Calculated properties

crystal  symmetry  case  measured  functional  remark  result
Sn₂ZrHfO₈  C2  -  -  DFT (r2SCAN)  -  static k value 21.3
SnHgLi₂SeTe₃  Cm  +0.8% [010] uniaxial strain  -  DFT (r2SCAN)  -  energy relative to the unstrained structure 0.254 meV/atom; tension-positive uniaxial stress 0.328 GPa
chalcopyrite AgAlSe2  I-42d  -  volume 23.83 Å³/atom (diffraction)  PET-OMAD-S (machine-learned potential)  -  mean atomic volume 24.1 Å^3/atom
Rb2ScInIBr5  P1  -  -  DFT (r2SCAN)  -  maximum phonon frequency at Γ (simulation cell) 234.7 cm-1; mixing enthalpy with respect to R-3 Rb₂ScInI₆ and R-3 Rb₂ScInBr₆ -3.329 meV/atom
Ti₃C₂  R-3c  -  -  DFT (r2SCAN)  -  density of states within about 0.2 eV of the Fermi energy 0.613 states/eV per atom
β-diniobium nitride  -  -  formation enthalpy -255.6 kJ/mol (298.15 K, combustion bomb calorimetry)  MACE-MPA-0 (machine-learned potential)  -  formation energy per atom -0.87 eV per atom
TiVCN  P2/m  -  -  DFT-PBEsol  -  cell parameter a 5.104 angstrom; b-axis length 2.946 angstrom; lattice parameter c 5.105 angstrom; crystal density 5.731 g/cm3; average nearest-neighbor distance 2.072 angstrom; lattice angle β of the conventional cell 109.6 deg
SnGe₅  P3m1  at a pressure of 3 GPa  -  GFN1-xTB (tight binding)  -  lowest zone-center optical phonon frequency (negative if imaginary) 31.32 cm-1
Sc₄SiSe₃  I4/mmm  -  -  PET-OMAD-S (machine-learned potential)  -  mean atomic volume 19.7 Å^3/atom
Li2SiS3  Cmc21  at 2 GPa  -  DFT (r2SCAN)  -  lowest zone-center optical phonon frequency (negative if imaginary) 91.54 cm-1; average high-frequency dielectric constant 4.156; directionally averaged long-wavelength refractive index 2.038
Ag2Sb2O7  C2/m  -  -  N12  doubtful: it relaxed to a cell whose proportions differ from the given one's by over 8%  mean atomic volume 15.3 Å^3/atom
NbTiCN  P-3m1  constrained to the TiMoCN lattice  -  DFT (r2SCAN)  -  electrical resistivity at 300 K 46.8 uOhm cm